* PdPtH6 in R-3, #148, +1.6% biaxial strain in the (10-10) plane, other dimensions held: r²SCAN lowest q = 0 optical phonon frequency ν_opt (minus sign if imaginary) 127.3 1/cm
* YWN3 in Pm: DD-PBE0 calculated electronic band gap 1.46 eV
* Nb4GaSiN2 in P-6m2, #187: HSE mean density of states in a window of roughly ±0.2 eV centred on E_F 0.362 states/eV per atom
* Ta2W3Mo2 in R-3m, #166: EAM (force field) VRH shear modulus G 116.6 GPa, polycrystalline Young's modulus (Hill) 303.8 GPa, elastic stiffness constant C11 416.6 GPa, elastic stiffness constant C12 181.5 GPa, elastic stiffness constant C13 173.5 GPa, elastic stiffness constant C33 419.9 GPa
* Hf2ZrTa3Mn6 in Cmmm, #65: r²SCAN mean density of states in a window of roughly ±0.4 eV centred on E_F 0.730 states/eV per atom, degree of spin polarisation around E_F -51.60 %, maximum zone-centre vibrational frequency of the computational cell 279.6 1/cm, highest spin moment of any atom 0.571 μB, ΔE_mix vs. P4/mmm HfTaMn2 and P4/mmm ZrTaMn2 0.465 meV per atom
* HgZnCdSe3 in Cc, #9, +2% uniaxial strain along [010]: PET-OMat-S (machine-learned potential) strain energy per atom 1.818 meV per atom, σ_uniaxial (tensile > 0) 1.025 GPa
* TlInS in P3m1, #156: r²SCAN mass density 6.848 g/cm^3, mean distance to the closest neighbouring atom 2.852 Å, average nearest-neighbor distance around In (CN = 3) 2.720 Å, average nearest-neighbor distance around Tl (CN = 3) 3.115 Å
* Mg4Mn4Si3Ge in I4mm: HISS (remark: not the ground state) calculated electronic band gap 0.00 eV
* HgZn3S4 in Cm, #8: GGA-PBEsol calculated electronic band gap 1.14 eV
* SrAg5 in P6/mmm, #191, +1.5% biaxial strain in the (11-20) plane: HSE cell volume per atom 22.6 Å^3/atom [observed: unstrained SrAg5 (P6/mmm): volume 21.29 Å³/atom (diffraction)]
* Ir2Rh2Cu in Cm, #8: HSE calculated electronic band gap 0.00 eV
* Ca4Co4BCSi2 in C2/m, #12: r²SCAN+rVV10 cell volume per atom 17.1 Å^3/atom
* Sc3Co2Ga in P4/mmm, -3.6% uniaxial strain along [001]: GGA-PBEsol cell volume per atom 15.6 Å^3/atom
* Li2GaRhO4 in P2/m, #10: HSE (remark: without LO-TO splitting) highest optical phonon frequency at Γ 597 1/cm
* Cu2OSe in I-42d: GGA-PBEsol (remark: without LO-TO splitting) highest optical phonon frequency at Γ 472 1/cm
* chalcopyrite cadmium silicon phosphide, -1.5% biaxial strain in the (001) plane: HSE calculated electronic band gap 2.19 eV [observed: unstrained CdSiP2 (chalcopyrite, I-42d): band gap 2.2 eV (298 K)]
* SnSi3 in Pmmn, #59, -1.5% biaxial strain in the (010) plane: r²SCAN (remark: without LO-TO splitting) highest optical phonon frequency at Γ 504 1/cm
* SnFBr in C2/m, #12: rVV10 (remark: without LO-TO splitting) highest optical phonon frequency at Γ 266 1/cm
* Ti6PdPt in Pm-3, +0.75% biaxial strain in the (110) plane: EAM (force field) strain energy per atom 0.762 meV per atom, ⟨σ_∥⟩ (tension positive) 0.926 GPa
* Nb10FeCo in I4/mmm: PET-OMat-S (machine-learned potential) polycrystalline transverse sound velocity 1.748 km s⁻¹, elastic Debye temperature θ_D 229.7 K
* Lu3TaN4 in Cmmm: PET-OMAD-S (machine-learned potential) cell volume per atom 11.9 Å^3/atom
* Ca2PdH4 in I4/mmm, #139: GGA-PBEsol lowest q = 0 optical phonon frequency ν_opt (minus sign if imaginary) 125.2 1/cm
* Ga2SbSe4 in I4/m: LDA mean density of states in a window of roughly ±0.4 eV centred on E_F 0.387 states/eV per atom
* Al2Pd3Zn in P4/mmm: r²SCAN+SOC mean density of states in a window of roughly ±0.2 eV centred on E_F 0.318 states/eV per atom
* Zr2SnN in R3m, #160: r²SCAN mean density of states in a window of roughly ±0.2 eV centred on E_F 0.370 states/eV per atom, ⟨v_F⟩ 6.483 10⁵ m/s, direction-averaged ω_p 5.073 eV, intraband plasma frequency ω_p (E ∥ ab) 5.812 eV, Drude plasma energy ħω_p along the c axis 3.108 eV, direction-averaged resistivity scaling figure of merit (ρ_0λ) 13.71 10⁻¹⁶ Ω m²
* TaPt in Cmcm, #63: PET-OMAD-S (machine-learned potential) VRH shear modulus G 57.85 GPa, polycrystalline Young's modulus (Hill) 160.8 GPa, Hill-averaged Poisson ratio 0.390, longitudinal sound velocity v_l (polycrystalline) 4.084 km s⁻¹, polycrystalline transverse sound velocity 1.734 km s⁻¹, elastic Debye temperature θ_D 230.5 K
* CdSiPBi in I212121, #24: r²SCAN enthalpy of formation 0.04 eV atom⁻¹
* HfW2N in Cmmm: r²SCAN calculated electronic band gap 0.00 eV
* In2PBi in P3m1, #156, on the lattice of In2PSb: BEEF-vdW calculated electronic band gap 0.00 eV
* RbBiIn2Cl6 in R3, #146: GGA-PBEsol calculated direct band gap 2.827 eV
* CdZn2Te3 in P31m: Stillinger-Weber (force field) lowest q = 0 optical phonon frequency ν_opt (minus sign if imaginary) 56.21 1/cm
* Rb2LaBiTe4 in P2/m, #10, on the lattice of Cs2LaBiTe4: HSE calculated direct band gap 2.112 eV